According to r2SCAN meta-GGA, Mn5Co6Ga in #65 has a largest atomic magnetic moment of 3.02 Bohr magnetons, a μ_0M_s of 1.70 T, a Fermi-level spin polarization magnitude of 84 % and a min(E_non-FM) − EFM of 32 meV per magnetic atom.

According to r2SCAN meta-GGA, Ca2MnO4 in #139 has a largest atomic magnetic moment of 2.35 Bohr magnetons, a μ_0M_s of 0.00 T and a min(E_non-FM) − EFM of -84 meV per magnetic atom. When it is measured, the ordered moment is 2 μB (tetragonal, for Mn, 4.2 K).

According to r²SCAN+U, alpha-MnMoO4 in C2/m has a largest atomic magnetic moment of 4.16 Bohr magnetons, a μ_0M_s of 0.00 T and a min(E_non-FM) − EFM of -4 meV per magnetic atom.

According to r2SCAN meta-GGA, Fe3Al2Ge in #194 has a largest atomic magnetic moment of 2.31 Bohr magnetons, a μ_0M_s of 0.00 T, a Fermi-level spin polarization magnitude of 0.00 % and a min(E_non-FM) − EFM of -54 meV per magnetic atom.

At the r2SCAN meta-GGA level, Sr3HgN in #221 shows a largest atomic magnetic moment of 0.49 Bohr magnetons, a μ_0M_s of 0.00 T, a Fermi-level spin polarization magnitude of 0.00 % and a min(E_non-FM) − EFM of -123 meV per magnetic atom.

According to r2SCAN meta-GGA, NdRe2Fe10 in Immm (remark: 4f moments left out) has a largest atomic magnetic moment of 2.95 Bohr magnetons, a μ_0M_s of 1.57 T, a Fermi-level spin polarization magnitude of 11 % and a min(E_non-FM) − EFM of 84 meV per magnetic atom.

At the r²SCAN+U level, NiAsO4 in #109 shows a largest atomic magnetic moment of 1.16 Bohr magnetons, a μ_0M_s of 0.21 T and a min(E_non-FM) − EFM of 71 meV per magnetic atom.

At the r²SCAN+U+rVV10 level, FeN3O3Cl in #186 shows a largest atomic magnetic moment of 2.58 Bohr magnetons, a μ_0M_s of 0.00 T and a min(E_non-FM) − EFM of -15 meV per magnetic atom.

At the r2SCAN meta-GGA level, Fe5B6 in #65 shows a largest atomic magnetic moment of 1.90 Bohr magnetons, a μ_0M_s of 1.22 T, a Fermi-level spin polarization magnitude of 45 % and a min(E_non-FM) − EFM of 7 meV per magnetic atom.

At the r2SCAN meta-GGA level, MgMnTiS4 in #74 (remark: the magnetic order is undecided) shows a largest atomic magnetic moment of 4.16 Bohr magnetons, a μ_0M_s of 0.42 T, a Fermi-level spin polarization magnitude of 100 % and a min(E_non-FM) − EFM of 2 meV per magnetic atom.

At the r2SCAN meta-GGA level, Ca2LuRuO6 in #14 shows a largest atomic magnetic moment of 1.59 Bohr magnetons, a μ_0M_s of 0.00 T and a min(E_non-FM) − EFM of -27 meV per magnetic atom.

At the HSE06 hybrid DFT level, NbV3O8 in #38 shows a largest atomic magnetic moment of 1.49 Bohr magnetons, a μ_0M_s of 0.37 T and a min(E_non-FM) − EFM of 3 meV per magnetic atom.

According to r2SCAN meta-GGA, Ni7Cu2 in #139 (remark: the magnetic order is undecided) has a largest atomic magnetic moment of 0.82 Bohr magnetons, a μ_0M_s of 0.58 T, a Fermi-level spin polarization magnitude of 69 % and a min(E_non-FM) − EFM of 1 meV per magnetic atom.

At the r2SCAN meta-GGA level, CrTi2Se4 in #12 shows a largest atomic magnetic moment of 3.44 Bohr magnetons, a μ_0M_s of 0.49 T and a Fermi-level spin polarization magnitude of 88 %.

According to r2SCAN meta-GGA, orthorhombic perovskite SrOsO3 has a largest atomic magnetic moment of 0.99 Bohr magnetons, a μ_0M_s of 0.38 T, a Fermi-level spin polarization magnitude of 90 % and a min(E_non-FM) − EFM of 15 meV per magnetic atom.

According to r²SCAN+U, Ca2MnWO6 in P21/c has a largest atomic magnetic moment of 4.20 Bohr magnetons, a μ_0M_s of 0.00 T and a min(E_non-FM) − EFM of -7 meV per magnetic atom. When it is measured, the ordered moment is 4.91 μB (for Mn, 1.9 K, neutron powder diffraction).

According to r2SCAN meta-GGA, V3Au2 in #139 has a largest atomic magnetic moment of 1.50 Bohr magnetons, a μ_0M_s of 0.00 T, a Fermi-level spin polarization magnitude of 0.00 % and a min(E_non-FM) − EFM of -62 meV per magnetic atom.

According to r2SCAN meta-GGA, PuTa2Ru3 in P4/mmm has a largest atomic magnetic moment of 4.87 Bohr magnetons, a μ_0M_s of 0.00 T, a Fermi-level spin polarization magnitude of 0.00 % and a min(E_non-FM) − EFM of -21 meV per magnetic atom.

According to r2SCAN meta-GGA, LiPd7 in #225 (remark: the magnetic order is undecided) has a largest atomic magnetic moment of 0.25 Bohr magnetons, a μ_0M_s of 0.16 T, a Fermi-level spin polarization magnitude of 21 % and a min(E_non-FM) − EFM of 2 meV per magnetic atom.

According to r2SCAN meta-GGA, CuFeCr4Se8 in #216 has a largest atomic magnetic moment of 3.52 Bohr magnetons, a μ_0M_s of 0.29 T and a min(E_non-FM) − EFM of -79 meV per magnetic atom.

At the r²SCAN+U level, Li2Mn3P9O28 in #2 shows a largest atomic magnetic moment of 3.32 Bohr magnetons, a μ_0M_s of 0.00 T and a min(E_non-FM) − EFM of -2 meV per magnetic atom.

According to r²SCAN+U, Ba2Ti6O13 in #12 has a largest atomic magnetic moment of 0.48 Bohr magnetons, a μ_0M_s of 0.00 T and a min(E_non-FM) − EFM of -62 meV per magnetic atom.

According to r²SCAN+U, Cu2CoSiO5 in #12 has a largest atomic magnetic moment of 2.61 Bohr magnetons, a μ_0M_s of 0.00 T and a min(E_non-FM) − EFM of -7 meV per magnetic atom.

At the r2SCAN meta-GGA level, Ti6MoCo5 in #71 shows a largest atomic magnetic moment of 1.36 Bohr magnetons, a μ_0M_s of 0.22 T, a Fermi-level spin polarization magnitude of 60 % and a min(E_non-FM) − EFM of 52 meV per magnetic atom.